Calculated properties

ZrS2, sheet, on the lattice of PtS2 by PBE -> ionization potential 6.25 eV
titanium molybdenum niobium oxide TiMo$_2$NbO$_8$ (C2/m, #12) by PBEsol (remark: not the ground state) -> electronic density of states near the Fermi level (within about 0.4 eV) 0.614 states/eV per atom, electron spin polarization in an energy window around E$_F$ 12.64 %, largest single-site spin moment (m$_{max}$) 0.551 μ_B
gallium aluminum phosphide GaAlP$_2$ (Cm, #8), Cm order with 44% unlike pairs by AM05 (remark: doubtful: it includes the strain energy of another functional's geometry) -> E$_f$ -0.47 eV/atom
W$_2$SSe$_3$ (Pmn2$_1$, #31) by r²SCAN -> calculated minimum vertical band gap 1.289 eV
Pt4Pd2Ge3 (Amm2) by PET-OMat-S (machine-learned potential) -> K$_0$ 169 GPa
barium strontium zirconium oxide BaSrZr$_2$O$_6$ (Amm2, #38), +1% uniaxial strain along [001], other dimensions held by LDA -> conduction-band effective mass 0.52 m_0
scandium vanadium silicide ScVSi$_2$ (Pmn2$_1$, #31) by LDA (remark: without LO-TO splitting) -> top zone-centre optical mode 451 cm^-1
GaAlN2 (P3m1), +2% biaxial strain in the (11-20) plane by SevenNet-0 (machine-learned potential) -> lowest zone-center optical phonon frequency (negative if imaginary) 177.0 cm^-1
yttrium indium nitride YIn$_4$N$_5$ (I4/m, #87) by r2SCAN+rVV10 -> harmonic average of the effective mass of holes over crystal directions 0.580 m_0
strontium lead titanium oxide SrPbTi$_2$O$_6$ (Imm2, #44), +3% uniaxial strain along [001] by PBE -> a 5.664 angstrom, cell length b 7.751 angstrom, unit cell dimension c 5.892 angstrom, ρ$_{calc}$ 6.247 g cm⁻³, average nearest-neighbour interatomic distance 1.999 angstrom, shortest Pb–neighbor distance in the first coordination shell 2.486 angstrom
TaW3S8 (Pmm2), -1% biaxial strain in the (010) plane by r²SCAN -> electronic density of states near the Fermi level (within about 0.4 eV) 0.206 states/eV per atom
bismuth telluride chloride (P6$_3$mc, #186), -0.75% uniaxial strain along [0001] by MACE-MPA-0+D3(BJ) (machine-learned potential) (remark: without LO-TO splitting) -> top zone-centre optical mode 216 cm^-1
intermetallic RuRhAl$_2$ (Pm, #6) by PBEsol -> E$_f$ -0.90 eV/atom
rutile hafnium dioxide, started as Imma by PW91 (remark: doubtful: it includes the strain energy of another functional's geometry) -> total energy with respect to the Pa$\bar{3}$ structure -119.2 meV atom⁻¹
intermetallic CoNiSn$_2$ (Pmm2, #25), -1.2% uniaxial strain along [100] by rVV10 -> electronic density of states near the Fermi level (within about 0.2 eV) 0.534 states/eV per atom, mean carrier speed at the Fermi energy 3.274 10⁵ m/s, electron spin polarization in an energy window around E$_F$ -46.46 %, largest single-site spin moment (m$_{max}$) 0.507 μ_B
hafnium zirconium niobium nitride Hf$_2$Zr$_2$NbN$_5$ (R$\bar{3}$m, #166) by WC -> electronic density of states near the Fermi level (within about 0.2 eV) 0.311 states/eV per atom
orthorhombic lanthanum lutetium oxide by PET-MAD-S 1.6 (machine-learned potential) -> V/N 14.4 Å^3/atom
ZrTiGe2Si2 (P2) by LDA -> electronic density of states near the Fermi level (within about 0.4 eV) 0.375 states/eV per atom
intermetallic FeCoNiAl (P4mm, #99) by PBEsol -> E$_f$ -0.29 eV/atom
TaAs (P-6m2), +3% biaxial strain in the (0001) plane by PBE -> a 3.519 angstrom, unit cell dimension c 3.407 angstrom, ρ$_{calc}$ 11.63 g cm⁻³, average nearest-neighbour interatomic distance 2.652 angstrom, shortest Ta–neighbor distance in the first coordination shell 2.652 angstrom, maximum first-shell bond length around tantalum 2.652 angstrom
GeSi$_3$ (Cm, #8), -0.5% uniaxial strain along [100] by PBEsol -> harmonic average of the effective mass of holes over crystal directions 0.200 m_0, energy relative to the unstrained structure 0.241 meV atom⁻¹, uniaxial stress (tension positive) -0.738 GPa
tantalum niobium carbide TaNbC (P3m1, #156), +4.5% biaxial strain in the (10-10) plane, other dimensions held by rSCAN -> calculated VBM–CBM gap 0.00 eV
Al$_3$Sb$_2$Bi (I$\bar{4}$m2, #119) by optB88-vdW -> E$_f$ -0.18 eV/atom
SnPbSSe (R3m, #160) by PET-OMAD-S (machine-learned potential) (remark: without LO-TO splitting) -> top zone-centre optical mode 183 cm^-1
intermetallic Pt$_6$AgZn (P4/mmm, #123) by PBEsol -> electronic density of states near the Fermi level (within about 0.2 eV) 0.775 states/eV per atom
Ga$_3$PAs$_2$ (Cm, #8) by rev-vdW-DF2 -> conduction-band effective mass 0.03 m_0
lead diselenite (P2$_1$/c, #14) by PBE -> V/N 16.4 Å^3/atom [experimental value: volume = 15.58 Å³/atom (295 K, diffraction)]
rubidium palladium nickel fluoride RbPdNiF$_5$ (Imma, #74) by r²SCAN -> magnetic moment 0.00 Bohr magnetons per atom
α-gallia (R$\bar{3}$c, #167), +1.2% biaxial strain in the (0001) plane by PBEsol -> lowest zone-center optical phonon frequency (negative if imaginary) 149.0 cm^-1, average high-frequency dielectric constant 4.523, n$_{avg}$ (long-wavelength limit, mean over directions) 2.127, birefringence (n$_e$ − n$_o$) -0.045 [experimental value: Ga2O3 (R-3c): refractive index = 2.01 (film, 269 nm, at 633 nm, spectroscopic ellipsometry); unstrained Ga2O3 (α, corundum, R-3c): electronic permittivity = 3.69]
zirconium(IV) selenide, 2D form by LDA -> EA 5.39 eV
tantalum ruthenium oxide TaRu$_3$O$_8$ (Cmmm, #65) by MACE-MPA-0 (machine-learned potential) -> G$_{VRH}$ 58.81 GPa, polycrystalline Young's modulus (Hill) 161.4 GPa
Mg4MnN4 (P-43m) by r²SCAN (remark: doubtful) -> magnetic moment 0.33 Bohr magnetons per atom